At the DFT (PBEsol) level, Sc3InS6 (space group R3) shows a modulus of rigidity (Hill average) of 30.82 GPa, a polycrystalline Young's modulus (Hill) of 82.49 GPa, an elastic stiffness constant C11 of 125.0 GPa and an elastic stiffness constant C12 of 68.01 GPa.
At the PET-MAD-S 1.6 (machine-learned potential) level, Ti₂Se₃ (space group R3̄) shows a modulus of rigidity (Hill average) of 47.18 GPa, a polycrystalline Young's modulus (Hill) of 114.2 GPa, an elastic stiffness constant C11 of 118.8 GPa, an elastic stiffness constant C12 of 29.21 GPa, an elastic stiffness constant C13 of 44.61 GPa and an elastic stiffness constant C33 of 118.3 GPa.
According to DFT (PBEsol), wurtzite GaAs (space group P63mc) has a modulus of rigidity (Hill average) of 42.54 GPa, a polycrystalline Young's modulus (Hill) of 105.9 GPa, an elastic stiffness constant C11 of 131.7 GPa, an elastic stiffness constant C12 of 44.66 GPa, an elastic stiffness constant C13 of 28.84 GPa and an elastic stiffness constant C33 of 152.9 GPa. In experiments on GaAs (F-43m), the shear modulus is 46.6 GPa and the Young's modulus is 117 GPa.
At the PET-MAD-S 1.6 (machine-learned potential) level, RuRhAlSi (space group F-43m) shows a modulus of rigidity (Hill average) of 112.3 GPa, a polycrystalline Young's modulus (Hill) of 285.8 GPa, an elastic stiffness constant C11 of 367.6 GPa, an elastic stiffness constant C12 of 130.6 GPa, an elastic stiffness constant C44 of 108.3 GPa and a Hill-averaged Poisson ratio of 0.273.
At the PET-MAD-S 1.6 (machine-learned potential) level, BaPtGa₃ (space group I4mm) shows a modulus of rigidity (Hill average) of 29.52 GPa, a polycrystalline Young's modulus (Hill) of 77.20 GPa, an elastic stiffness constant C11 of 112.9 GPa, an elastic stiffness constant C12 of 23.88 GPa, an elastic stiffness constant C13 of 57.16 GPa and an elastic stiffness constant C33 of 104.2 GPa.
At the PET-MAD-S 1.6 (machine-learned potential) level, Al₇P₄As₃ (space group R3) shows a modulus of rigidity (Hill average) of 43.97 GPa, a polycrystalline Young's modulus (Hill) of 110.0 GPa, an elastic stiffness constant C11 of 140.6 GPa, an elastic stiffness constant C12 of 44.58 GPa, an elastic stiffness constant C13 of 35.27 GPa and an elastic stiffness constant C33 of 150.9 GPa.
According to PET-OMat-S (machine-learned potential), Mn₂FeGe (space group F4̄3m) has a modulus of rigidity (Hill average) of 104.8 GPa, a polycrystalline Young's modulus (Hill) of 270.1 GPa, an elastic stiffness constant C11 of 307.8 GPa, an elastic stiffness constant C12 of 165.5 GPa, an elastic stiffness constant C44 of 135.8 GPa and a Hill-averaged Poisson ratio of 0.289.
According to DFT (r2SCAN), BaAlGa₃O₇ (space group P6₃) has a modulus of rigidity (Hill average) of 76.80 GPa, a polycrystalline Young's modulus (Hill) of 197.4 GPa, a ΔH_mix relative to BaGa₄O₇ (P63/m) and BaAl₄O₇ (P63/m) of -5.815 meV atom⁻¹, a Hill-averaged Poisson ratio of 0.285, a longitudinal sound velocity vl (polycrystalline) of 6.879 km s⁻¹ and a speed of sound (shear waves, polycrystal) of 3.770 km s⁻¹.
According to DFT (PBEsol), AgCuIn₂Te₄ (space group I4̄2m) has a modulus of rigidity (Hill average) of 17.05 GPa, a polycrystalline Young's modulus (Hill) of 45.71 GPa, an elastic stiffness constant C11 of 61.83 GPa, an elastic stiffness constant C12 of 40.80 GPa, an elastic stiffness constant C13 of 40.75 GPa and an elastic stiffness constant C33 of 61.35 GPa.
According to MACE-MPA-0 (machine-learned potential), Cd₂Hg₂ZnSe₄S (space group Cm) has a modulus of rigidity (Hill average) of 14.47 GPa, a polycrystalline Young's modulus (Hill) of 38.99 GPa, an ω_max(Γ) of the simulation cell of 240.5 cm^-1, a ΔH_mix relative to Cd₂Hg₂ZnS₅ (Cm) and Cd₂Hg₂ZnSe₅ (Cm) of 5.572 meV atom⁻¹, a Hill-averaged Poisson ratio of 0.347 and a longitudinal sound velocity vl (polycrystalline) of 3.179 km s⁻¹.
According to MEAM (force field), Co3Pt5 (space group P4/mmm) has a modulus of rigidity (Hill average) of 80.73 GPa, a polycrystalline Young's modulus (Hill) of 217.9 GPa, an elastic stiffness constant C11 of 370.9 GPa, an elastic stiffness constant C12 of 197.4 GPa, an elastic stiffness constant C13 of 195.8 GPa and an elastic stiffness constant C33 of 280.4 GPa.
At the EAM (force field) level, Fe₄Pd₄Ni₅ (space group I4/m) shows a modulus of rigidity (Hill average) of 43.40 GPa, a polycrystalline Young's modulus (Hill) of 118.8 GPa, an elastic stiffness constant C11 of 184.2 GPa, an elastic stiffness constant C12 of 124.3 GPa, an elastic stiffness constant C13 of 140.5 GPa and an elastic stiffness constant C33 of 175.7 GPa.
At the DFT (PBEsol) level, Ba₄SrMg₃Si₄ (space group Pm) shows a modulus of rigidity (Hill average) of 21.56 GPa, a polycrystalline Young's modulus (Hill) of 53.92 GPa, an ω_max(Γ) of the simulation cell of 256.7 cm^-1, a ΔH_mix relative to BaSrSi (Pnma) and BaMgSi (Pnma) of 19.19 meV atom⁻¹, a Hill-averaged Poisson ratio of 0.250 and a longitudinal sound velocity vl (polycrystalline) of 4.040 km s⁻¹.
According to PET-OMat-S (machine-learned potential), Fe₆Co₂PtNi (space group P4mm) has a modulus of rigidity (Hill average) of 70.86 GPa, a polycrystalline Young's modulus (Hill) of 186.5 GPa, an elastic stiffness constant C11 of 234.7 GPa, an elastic stiffness constant C12 of 130.5 GPa, an elastic stiffness constant C13 of 145.0 GPa and an elastic stiffness constant C33 of 208.3 GPa.
At the PET-OMat-S (machine-learned potential) level, FePtPdNi (space group I-4m2) shows a modulus of rigidity (Hill average) of 99.78 GPa, a polycrystalline Young's modulus (Hill) of 246.4 GPa, an elastic stiffness constant C11 of 237.6 GPa, an elastic stiffness constant C12 of 103.8 GPa, an elastic stiffness constant C13 of 117.5 GPa and an elastic stiffness constant C33 of 241.7 GPa.
According to PET-OMAD-S (machine-learned potential), Hf₅NbIn₂ (space group I4/mmm) has a modulus of rigidity (Hill average) of 36.87 GPa, a polycrystalline Young's modulus (Hill) of 98.48 GPa, an elastic stiffness constant C11 of 119.2 GPa, an elastic stiffness constant C12 of 98.09 GPa, an elastic stiffness constant C13 of 79.20 GPa and an elastic stiffness constant C33 of 146.7 GPa.
According to SevenNet-l3i5+D3(BJ) (machine-learned potential), InGaSe₂ (space group Imm2) has a modulus of rigidity (Hill average) of 12.14 GPa, a polycrystalline Young's modulus (Hill) of 31.89 GPa and a Hill-averaged Poisson ratio of 0.313.
At the DFT (PBEsol) level, Sr₅O₄ (space group I4/m) shows a modulus of rigidity (Hill average) of 42.83 GPa, a polycrystalline Young's modulus (Hill) of 104.8 GPa, an elastic stiffness constant C11 of 113.8 GPa, an elastic stiffness constant C12 of 34.10 GPa, an elastic stiffness constant C13 of 39.04 GPa and an elastic stiffness constant C33 of 115.8 GPa.
According to DFT (PBEsol), AuInTe₂ (space group P2₁) has a modulus of rigidity (Hill average) of 10.27 GPa, a polycrystalline Young's modulus (Hill) of 28.45 GPa, a Hill-averaged Poisson ratio of 0.385, a longitudinal sound velocity vl (polycrystalline) of 2.580 km s⁻¹, a speed of sound (shear waves, polycrystal) of 1.115 km s⁻¹ and a Debye characteristic temperature from elastic data of 122.8 K.
According to PET-OMat-S (machine-learned potential), CaLaIrCu (space group Amm2) has a modulus of rigidity (Hill average) of 26.11 GPa, a polycrystalline Young's modulus (Hill) of 68.37 GPa, a Hill-averaged Poisson ratio of 0.309, a longitudinal sound velocity vl (polycrystalline) of 3.530 km s⁻¹, a speed of sound (shear waves, polycrystal) of 1.855 km s⁻¹ and a Debye characteristic temperature from elastic data of 214.8 K.
According to PET-OMat-S (machine-learned potential), Y₃NiCu₂Al₃ (space group P6̄2m) has a modulus of rigidity (Hill average) of 30.55 GPa, a polycrystalline Young's modulus (Hill) of 81.49 GPa, an elastic stiffness constant C11 of 126.1 GPa, an elastic stiffness constant C12 of 45.18 GPa, an elastic stiffness constant C13 of 76.54 GPa and an elastic stiffness constant C33 of 87.73 GPa.
At the MACE-MPA-0 (machine-learned potential) level, BaAuIn3 (space group I4mm) shows a modulus of rigidity (Hill average) of 16.72 GPa, a polycrystalline Young's modulus (Hill) of 43.72 GPa, an elastic stiffness constant C11 of 54.87 GPa, an elastic stiffness constant C12 of 20.81 GPa, an elastic stiffness constant C13 of 33.31 GPa and an elastic stiffness constant C33 of 60.85 GPa.
At the PET-OMat-S (machine-learned potential) level, Ta2Nb2Mn (space group I4/mmm) shows a modulus of rigidity (Hill average) of 49.03 GPa, a polycrystalline Young's modulus (Hill) of 135.9 GPa, an elastic stiffness constant C11 of 303.0 GPa, an elastic stiffness constant C12 of 149.3 GPa, an elastic stiffness constant C13 of 148.7 GPa and an elastic stiffness constant C33 of 283.9 GPa.
According to PET-MAD-S 1.6 (machine-learned potential), Y2AsSb (space group P63/mmc) has a modulus of rigidity (Hill average) of 44.63 GPa, a polycrystalline Young's modulus (Hill) of 108.8 GPa, an elastic stiffness constant C11 of 113.5 GPa, an elastic stiffness constant C12 of 33.09 GPa, an elastic stiffness constant C13 of 42.66 GPa and an elastic stiffness constant C33 of 119.0 GPa.
At the MACE-MPA-0 (machine-learned potential) level, Mn₂Ga₂AlIn (space group Amm2) shows a modulus of rigidity (Hill average) of 50.46 GPa, a polycrystalline Young's modulus (Hill) of 123.7 GPa, a ΔH_mix relative to MnGaAl (Amm2) and MnGaIn (Amm2) of 13.28 meV atom⁻¹, a Hill-averaged Poisson ratio of 0.225, a longitudinal sound velocity vl (polycrystalline) of 4.824 km s⁻¹ and a speed of sound (shear waves, polycrystal) of 2.872 km s⁻¹.
According to EAM (force field), Ti4PdPt3 (space group Fmm2) has a modulus of rigidity (Hill average) of 35.76 GPa, a polycrystalline Young's modulus (Hill) of 99.74 GPa, an ω_max(Γ) of the simulation cell of 283.3 cm^-1, a ΔH_mix relative to TiPt (Pmma) and TiPd (Pmma) of 9.623 meV atom⁻¹, a Hill-averaged Poisson ratio of 0.395 and a longitudinal sound velocity vl (polycrystalline) of 4.272 km s⁻¹.
According to MACE-MPA-0 (machine-learned potential), Ga₅P₃As₂ (space group Cm) has a modulus of rigidity (Hill average) of 41.51 GPa, a polycrystalline Young's modulus (Hill) of 105.5 GPa, a Hill-averaged Poisson ratio of 0.271, an estimated Vickers hardness (empirical correlation) of 6.268 GPa, a longitudinal sound velocity vl (polycrystalline) of 5.429 km s⁻¹ and a speed of sound (shear waves, polycrystal) of 3.043 km s⁻¹.
At the SevenNet-l3i5 (machine-learned potential) level, Co₂Pd₃Ni₂ (space group R3m) shows a modulus of rigidity (Hill average) of 64.89 GPa, a polycrystalline Young's modulus (Hill) of 174.8 GPa, an elastic stiffness constant C11 of 302.7 GPa, an elastic stiffness constant C12 of 142.0 GPa, an elastic stiffness constant C13 of 127.2 GPa and an elastic stiffness constant C33 of 319.2 GPa.
According to SevenNet-0 (machine-learned potential), Ba₂Hf₃O₈ (space group C2/m) has a modulus of rigidity (Hill average) of 35.84 GPa, a polycrystalline Young's modulus (Hill) of 95.48 GPa, a Hill-averaged Poisson ratio of 0.332, a longitudinal sound velocity vl (polycrystalline) of 4.461 km s⁻¹, a speed of sound (shear waves, polycrystal) of 2.237 km s⁻¹ and a Debye characteristic temperature from elastic data of 292.1 K.
According to PET-OMat-S (machine-learned potential), Ba₂MgCd (space group P4/mmm) has a modulus of rigidity (Hill average) of 11.34 GPa, a polycrystalline Young's modulus (Hill) of 27.62 GPa, an ω_max(Γ) of the simulation cell of 151.3 cm^-1, a ΔH_mix relative to BaMg (Pmma) and BaCd (Pmma) of 7.226 meV atom⁻¹, a Hill-averaged Poisson ratio of 0.218 and a longitudinal sound velocity vl (polycrystalline) of 2.726 km s⁻¹.
According to MACE-MPA-0 (machine-learned potential), Ti₄GeSi (space group P4/mcc) has a modulus of rigidity (Hill average) of 79.53 GPa, a polycrystalline Young's modulus (Hill) of 202.8 GPa, an elastic stiffness constant C11 of 253.3 GPa, an elastic stiffness constant C12 of 114.9 GPa, an elastic stiffness constant C13 of 96.20 GPa and an elastic stiffness constant C33 of 232.7 GPa.
According to MACE-MPA-0 (machine-learned potential), Be3CuS4 (space group P-43m) has a modulus of rigidity (Hill average) of 31.17 GPa, a polycrystalline Young's modulus (Hill) of 82.25 GPa, an ω_max(Γ) of the simulation cell of 460.8 cm^-1, a ΔH_mix relative to BeS (F4̄3m) and CuS (F4̄3m) of 69.60 meV atom⁻¹, a Hill-averaged Poisson ratio of 0.319 and a longitudinal sound velocity vl (polycrystalline) of 6.337 km s⁻¹.